Task: estimate the r²SCAN+rVV10 result for alpha-Nb₃Br₈.
Answer: calculated minimum vertical gap between the valence and conduction bands 0.67 eV
In experiments on Nb3Br8 (layer-dimerized low-temperature phase, R-3m), the optical gap is 0.37 eV (single crystal, FTIR transmission spectroscopy).